First-principles data

formula & space group & method & volume per atom [Å3/atom] & observed \\
\hline
Zr₂SnGeO₈ & I4̄2m, #121 & rigid-ion Morse (force field) & 11.0 & - \\
FeNi & R3̄m, #166 & PBE & 11.3 & FeNi (P4/mmm): volume = 11.49 Å³/atom (diffraction) \\